## CdZnO2 (space group P3m1), under biaxial strain of -1% in the (0001) plane
HSE06 hybrid DFT results
calculated band gap: 0.9 eV

## Li5AgCl6 (space group C2/m)
vdW-DF-C09 results
calculated band gap: 3.9 eV

## NaH2OCl (space group Cmcm), at 1.5 GPa
DFT (PBE) results
calculated band gap: 5.4 eV

## ScAlN2 (space group P3m1)
HSE06 hybrid DFT results
calculated band gap: 4.5 eV

## NbO (space group Pm-3m), -2% biaxial strain in the (001) plane
r2SCAN meta-GGA results
calculated band gap: 0.0 eV
observed: unstrained NbO (Pm-3m): band gap 0 eV (a metal, no gap)

## Ba2ZrHfO6 (space group Fm-3m)
HSE06 hybrid DFT results
calculated band gap: 4.9 eV

## In4Al2As5Sb (space group Cm), under biaxial strain of -2% in the (100) plane
r2SCAN meta-GGA results
calculated band gap: 0.6 eV

## Y2O3 (space group R-3c)
DFT (PBE) results
calculated band gap: 4.6 eV
observed: Y2O3 (cubic, Ia-3): band gap 5.6 eV

## AlCu (space group R-3m), under biaxial strain of -2% in the (0001) plane
DFT (PBEsol) results
calculated band gap: 0.0 eV
observed: unstrained AlCu (C2/m): band gap 0 eV (metallic, no gap)

## Ge8Se3Te5 (space group Cm)
DFT-LDA results
calculated band gap: 0.3 eV

## HfZr2TiO8 (space group Amm2)
mBJ results
calculated band gap: 3.6 eV

## ScAl3C3 (space group P63/mmc)
HSE06 hybrid DFT results
calculated band gap: 0.7 eV

## Pb2NbTiO6 (space group P4/mmm), uniaxial [110] strain of +1%
DFT (PBE) results
calculated band gap: 0.0 eV

## Pb2SnZrO6 (space group Fm-3m)
DFT (PBEsol) results
calculated band gap: 2.5 eV

## LaScO3 (space group P3m1)
GW (G0W0 from PBEsol) results
calculated band gap: 5.4 eV
observed: LaScO3 (Pnma): band gap 6.0 eV (onset of optical conductivity)

## Sr2ZrPbO6 (space group Pmm2), lattice fixed to that of Sr2ZrTiO6
DFT (PBE) results
calculated band gap: 1.6 eV